formula; symmetry; system; functional; volume [Å³ per atom]; measured
Bi2Te2S; R-3m; +1.2% biaxial strain in the (0001) plane; PBE+D3(BJ); 30.9; unstrained Bi2Te2S (R-3m): volume = 32.29 Å³/atom (diffraction)
rock-salt AgCl; Fm-3m; -; vdW-DF; 24.1; volume = 21.33 Å³/atom (diffraction)
Lu3NbO7; Cmcm; -; PBE; 12.5; -
Ni4GeSi3; Pm; -; LDA; 11.8; -
HfSi5Ge5C; Cm; -; PBEsol; 20.2; -
pyrophanite (MnTiO3); R-3; -1% uniaxial strain along [0001]; PBEsol; 10.5; unstrained MnTiO3 (R-3): volume = 10.89 Å³/atom (diffraction)
2H delafossite CuGaO2; -; +2% equibiaxial strain in (0001); r2SCAN+D3(BJ); 11.1; unstrained CuGaO2 (R-3m): volume = 11.32 Å³/atom (diffraction)
Si2CGe; #122; -; PBEsol; 14.9; -